First-principles data

A neutral silicon-site vacancy (V_Si) in Ge3Si3N8 [R3] (28 atoms/cell) was studied in DFT-PBEsol, where its computed widest gap near the Fermi level equals 1.963 eV and its computed gap between filled and empty levels equals 0.000 eV.
Zinc substituting for phosphorus (Zn_P) in Cs3P2Cl9 [P-3m1] (1-in-4 replacement) was studied in DFT-PBEsol, where its computed widest gap near the Fermi level equals 2.124 eV and its computed gap between filled and empty levels equals 0.000 eV.
Silicon substituting for antimony (Si_Sb) (site 1 of 2) in Al6Sb4AsP [P2] (1-in-8 replacement) was studied in PBE+D3(BJ), where its computed widest gap near the Fermi level equals 0.849 eV and its computed gap between filled and empty levels equals 0.000 eV.
Within DFT-PBE, silicon substituting for indium (Si_In) in InGaZnO4 [R3m] (1-in-4 replacement) is found to have a computed widest gap near the Fermi level of 1.098 eV and a computed gap between filled and empty levels of 0.000 eV. As measured, undoped InGaZnO4 (R-3m) has a band gap of 3.27 eV (powder, optical gap).